Simulation summary

compound  symmetry  functional  cell volume per atom [Å³ per atom]  observed
Mg2Ga  R32  DFT-r2SCAN  20  Mg2Ga (P-62c): volume = 20.15 Å³/atom (diffraction)
LaYSc2Zn2In2  P-4m2  HISS  24  -
Pb5CdS6  C2/m  DFT (LDA)  24  -
Cs4BeP2  R-3m  DFT-PBEsol  39  -
MgIn2Y3Zn3  Amm2  PET-OMAD-S (machine-learned potential)  22  -
ordered Hg0.5Zn0.5Se0.5Te0.5  Pmn21  DFT-PBEsol  28  -
Cr3C2  R-3c  DFT (LDA)  9  Cr3C2 (Pnma): volume = 8.98 Å³/atom (diffraction)
ordered Hg0.6Zn0.4Se0.2Te0.8  Imm2  DFT-r2SCAN  31  -
BaAu2SiS2Se2  P21212  DFT-HSE06  27  -
Ru5Pt4  I4/mmm  DFT-PBEsol  14  -
Ta2Re5  C2/m  DFT-HSE06  15  -
Hf4AuS8  F-43m  PET-OMat-S (machine-learned potential)  22  -
Ga2S2Te  I41md  DFT-HSE06  26  -
Sn4Ge6S2Te7Se  Pm  DFT-PBEsol  26  -
NbO2F  Imma  DFT-PBEsol  15  -
AgO  P42/mmc  DFT (LDA)  14  AgO (C2/c): volume = 13.33 Å³/atom (diffraction)
MnCo2Ga3  P4/mmm  DFT-r2SCAN  12  -
RbSn2Br5  I4/mcm  DFT-HSE06  35  -
Ag2Cu3  P4/mmm  MEAM (force field)  14  -
NaTiAlTaO6  R3  PBEsol0  11  -
TiAl2  Pmmn  DFT-PBEsol  16  TiAl2 (Cmmm): volume = 16.09 Å³/atom (diffraction)
Sc6Sn2S  P-3m1  MACE-MPA-0 (machine-learned potential)  22  -
Ta4Co7RuAl4  P-43m  DFT-r2SCAN  13  -
Mn3Ga2Al2  C2/m  DFT-PBEsol  13  -